{"formula": "TaTiMoPt", "sg": "I4/mmm", "xc": "DFT (PBEsol)", "bulk modulus [GPa]": 228}
{"formula": "NbAuSe₂", "sg": "P6₃/mmc, hexagonal", "xc": "DFT (PBEsol)", "bulk modulus [GPa]": 97}
{"formula": "La₄PdAg₃", "sg": "P4/mmm, tetragonal", "xc": "PET-OMat-S (machine-learned potential)", "bulk modulus [GPa]": 52}
{"formula": "TaVGe", "sg": "P-62m, hexagonal", "xc": "DFT (PBEsol)", "bulk modulus [GPa]": 201}
{"formula": "BaSrTiSnO₆", "sg": "F-43m, cubic", "xc": "DFT (PBEsol)", "bulk modulus [GPa]": 168}
{"formula": "LaY₅Ni₄Au₄", "sg": "P1, triclinic", "xc": "MACE-MPA-0 (machine-learned potential)", "bulk modulus [GPa]": 76}
{"formula": "LaCoBN", "sg": "P4/nmm", "xc": "DFT (PBEsol)", "bulk modulus [GPa]": 178}
{"formula": "Fe₃Co₂Pt", "sg": "P-3m1, trigonal", "xc": "r2SCAN meta-GGA", "bulk modulus [GPa]": 197}
{"formula": "Pd₆MnCoPt₂Ni₁₄", "sg": "Fmm2, orthorhombic", "xc": "PET-OMat-S (machine-learned potential)", "bulk modulus [GPa]": 160}
{"formula": "Na₂Li₂ZrS₃O", "sg": "Cm, monoclinic", "xc": "MACE-MPA-0+D3(BJ) (machine-learned potential)", "bulk modulus [GPa]": 45}
{"formula": "RhNi3Se8", "sg": "P-3m1", "xc": "r2SCAN+rVV10", "bulk modulus [GPa]": 59}
{"formula": "LaO3", "sg": "Cmcm", "xc": "SevenNet-0 (machine-learned potential)", "bulk modulus [GPa]": 78}
{"formula": "nickel monoxide (NiO)", "sg": "I4/mmm, tetragonal", "measured": "NiO (Fm-3m): bulk modulus 185 GPa (from the lattice parameter under pressure)", "xc": "r2SCAN+rVV10", "bulk modulus [GPa]": 224}
{"formula": "TiNb₂Mo₂Co", "sg": "I4/mmm, tetragonal", "xc": "DFT (PBEsol)", "bulk modulus [GPa]": 215}
{"formula": "Ti₂Co₇", "sg": "Fmmm, orthorhombic", "xc": "DFT (PBEsol)", "bulk modulus [GPa]": 212}
{"formula": "ordered Mg₀.₅Cd₀.₂₅Hg₀.₂₅Te₀.₂₅Se₀.₇₅", "sg": "P1, triclinic", "xc": "r2SCAN meta-GGA", "bulk modulus [GPa]": 47}